DFT (PBE) gives InAl2 [I4/mmm] a density of states within about 0.2 eV of the Fermi energy of 0.415 states/eV per atom and a mean Fermi velocity ⟨v_F⟩ of 12.18 10⁵ m/s.
SCAN gives Al2BP3 [No. 156] (in the unit cell of Ga2BP3) an electron band mass of 0.35 m0.
PET-OMat-S (machine-learned potential) gives FeCoTe2 [No. 44] (+2.4% (001) biaxial strain, out-of-plane dimension fixed) a ΔE vs. the undeformed cell of 7.862 meV atom⁻¹ and an average in-plane normal stress (+ tensile, − compressive) of 2.877 GPa.
REBO (force field) predicts that an isolated sheet of molybdenum disulphide (ε_biax = -0.8% in plane) (remark: without LO-TO splitting) has a highest-frequency Γ mode without LO–TO splitting of 504 cm-1.
MACE-MPA-0 (machine-learned potential) gives MnFe2Pd4Ni5 [No. 25] a heat of formation of -0.10 eV atom⁻¹.
GFN1-xTB (tight binding) gives In4PAs3 [No. 121] a B_0 of 56 GPa.
rVV10 gives half-Heusler niobium iron antimonide a calculated electronic band gap of 0.53 eV. In the lab, it shows a band gap of 0.41 eV (room-temperature FTIR reflectance).
rigid-ion Morse (force field) gives ZrSnO4 [No. 65] (-3% (010) biaxial strain, out-of-plane dimension fixed) a lowest zone-center optical phonon frequency (negative if imaginary) of 91.28 cm-1.
DFT (PBEsol) predicts that GaAlSb2 [No. 6] (-1.6% uniaxial strain parallel to [010]) has an electron band mass of 0.04 m0.
GLLB-SC gives wurtzite zinc selenide (+3% (0001) biaxial strain) a calculated electronic band gap of 1.86 eV. Experimentally, unstrained ZnSe (wurtzite, P63mc) has a band gap of 2.8 eV.
Tersoff (force field) gives silica [No. 180] a lowest zone-center optical phonon frequency (negative if imaginary) of -116.0 cm-1.
PBE+D4 gives selenium [No. 154] (external pressure of 4 GPa) a mean atomic volume of 21.9 Å^3/atom. Measurements on Se (P21/c) at ambient pressure find a volume of 29.81 Å³/atom (299 K, diffraction).
r2SCAN meta-GGA gives rock-salt VN [Fm-3m] a mean atomic volume of 8.7 Å^3/atom. When it is measured, the volume is 8.77 Å³/atom (diffraction).
DFT (PBEsol) gives LaAlSe3 [No. 119] a mean atomic volume of 29.1 Å^3/atom.
PET-OMat-S (machine-learned potential) predicts that MoRu [P4/mmm] (remark: without LO-TO splitting) has a highest-frequency Γ mode without LO–TO splitting of 198 cm-1.
rigid-ion Morse (force field) predicts that BaSr2Ti3O9 [No. 164] has a B_0 of 166 GPa.
RPBE predicts that RbVMnO6 [No. 74] has a mean atomic volume of 13.6 Å^3/atom.
AM05 gives MgF2 [Imma] (started as Imma) a calculated minimum direct band gap of 6.745 eV. Experiment gives MgF2 (P42/mnm) a band gap of 12.2 eV.
rev-vdW-DF2 predicts that MoPBr [No. 187] has a density of states within about 0.2 eV of the Fermi energy of 1.095 states/eV per atom.
r2SCAN meta-GGA predicts that Sc5Al3N8 [No. 166] (-1.5% uniaxial strain parallel to [1-100]) has a lattice constant a of 3.048 Å, a c-axis lattice parameter of 60.09 Å, a calculated density of 4.265 g/cm^3, a nearest-neighbor distance averaged over all atoms of 2.123 Å, a shortest Sc nearest-neighbour distance of 2.198 Å and a largest Sc–ligand distance in the first coordination shell of 2.219 Å.
WC predicts that cubic perovskite yttrium orthoaluminate has an electron band mass of 0.45 m0.
DFT (PBE) gives Sc2InAlGaN5 [Cm] (+3% biaxial strain in the (001) plane, other dimensions held) an electron band mass of 0.21 m0.
optB88-vdW predicts that Ir11Ni [No. 187] (-1.2% uniaxial strain parallel to [1-100]) has a density of states within about 0.4 eV of the Fermi energy of 1.300 states/eV per atom.
AM05 gives Pb3Sn2S5 [No. 12] (remark: doubtful: it includes the strain energy of another functional's geometry) a heat of formation of -0.44 eV atom⁻¹.
PET-OMat-S (machine-learned potential) predicts that TaNbWSi6 [No. 3] (remark: without LO-TO splitting) has a highest-frequency Γ mode without LO–TO splitting of 413 cm-1.
PBE+D3(BJ) predicts that BiNbI8 [No. 12] has a heat of formation of -0.73 eV atom⁻¹.
r2SCAN+rVV10 predicts that scandium aluminate [No. 140] has a calculated electronic band gap of 3.19 eV.
LAK gives Co2Al13Zn [No. 38] a density of states within about 0.4 eV of the Fermi energy of 0.472 states/eV per atom.
CHGNet 0.3.0 (machine-learned potential) predicts that TaV2MoO6 [No. 146] (+1% uniaxial strain parallel to [0001]) (remark: doubtful: it relaxed to a cell whose proportions differ from the given one's by over 8%) has a mean atomic volume of 12.1 Å^3/atom.
PBE+U gives Li3Mn3AgO6 [No. 1] a lattice constant a of 7.024 Å, a b lattice parameter of 7.033 Å and a c-axis lattice parameter of 7.705 Å.
DFT (PBEsol) predicts that Be3ZnSe4 [P-43m] has a mean atomic volume of 18.2 Å^3/atom.
MACE-MPA-0 (machine-learned potential) predicts that CsS2O6 [No. 166] has a lowest zone-center optical phonon frequency (negative if imaginary) of -550.5 cm-1.